Computed values

PtPdNi2 (space group I4/mmm) by SevenNet-0 (machine-learned potential) (remark: without LO-TO splitting) → maximum zone-center phonon frequency (no LO-TO splitting) 224 cm⁻¹
HfO2 (hafnium oxide) (space group P42/mnm, no. 136), using the VO2 cell parameters by DFT (r2SCAN) (remark: without LO-TO splitting) → maximum zone-center phonon frequency (no LO-TO splitting) 1130 cm⁻¹; vs experimental value: unstrained HfO2 (monoclinic, P21/c): highest zone-centre phonon 774 cm⁻¹ (highest Raman-active mode, Raman spectroscopy)
TaNb5N6 (space group Cm) by PET-OMAD-S (machine-learned potential) (remark: without LO-TO splitting) → maximum zone-center phonon frequency (no LO-TO splitting) 658 cm⁻¹
TaMoIrAg (space group Pmm2) by PET-OMat-S (machine-learned potential) (remark: without LO-TO splitting) → maximum zone-center phonon frequency (no LO-TO splitting) 223 cm⁻¹
NbSe2 (niobium diselenide), 2D form by optB88-vdW (remark: without LO-TO splitting) → maximum zone-center phonon frequency (no LO-TO splitting) 283 cm⁻¹
Hg2Zn3S4Se (space group R3m, no. 160) by PET-OMAD-S (machine-learned potential) (remark: without LO-TO splitting) → maximum zone-center phonon frequency (no LO-TO splitting) 331 cm⁻¹
ZnGeCl6, 2D form, using the ZnGeBr6 cell parameters by PET-OMAD-S (machine-learned potential) (remark: without LO-TO splitting) → maximum zone-center phonon frequency (no LO-TO splitting) 315 cm⁻¹
KH2PO3S (space group Cm), +3% biaxial strain in the (100) plane, other dimensions held by DFT-PBEsol (remark: without LO-TO splitting) → maximum zone-center phonon frequency (no LO-TO splitting) 2402 cm⁻¹
AgSbCl4 (space group P3m1, no. 156) by DFT (LDA) (remark: without LO-TO splitting) → maximum zone-center phonon frequency (no LO-TO splitting) 299 cm⁻¹
MoRu (space group P-6m2, no. 187), pressurized to 7.5 GPa by PET-OMat-S (machine-learned potential) (remark: without LO-TO splitting) → maximum zone-center phonon frequency (no LO-TO splitting) 192 cm⁻¹
NbTaC (space group P3m1, no. 156) by DFT-PBE (remark: without LO-TO splitting) → maximum zone-center phonon frequency (no LO-TO splitting) 630 cm⁻¹
ordered Ta0.5Nb0.5P (space group Imm2, no. 44), -1% axial strain in the [100] direction by DFT-PBEsol (remark: doubtful: the k-mesh, or the interpolation on it, may be too coarse; without LO-TO splitting) → maximum zone-center phonon frequency (no LO-TO splitting) 401 cm⁻¹
TaAl (space group P4/mmm, no. 123), uniaxial strain ∥ [001]: +2%, transverse dimensions constant by PET-OMat-S (machine-learned potential) (remark: without LO-TO splitting) → maximum zone-center phonon frequency (no LO-TO splitting) 268 cm⁻¹
L12 LiAl3, -0.75% axial strain in the [111] direction by DFT (LDA) (remark: without LO-TO splitting) → maximum zone-center phonon frequency (no LO-TO splitting) 388 cm⁻¹
alpha-tin (space group Fd-3m, no. 227) by DFT (LDA) (remark: without LO-TO splitting) → maximum zone-center phonon frequency (no LO-TO splitting) 188 cm⁻¹; vs experimental value: Sn (alpha (diamond cubic), Fd-3m): highest zone-centre phonon 196.7 cm⁻¹ (film, 300 K, Raman mapping)
GaAlS3 (space group R-3, no. 148) by DFT-PBEsol (remark: without LO-TO splitting) → maximum zone-center phonon frequency (no LO-TO splitting) 395 cm⁻¹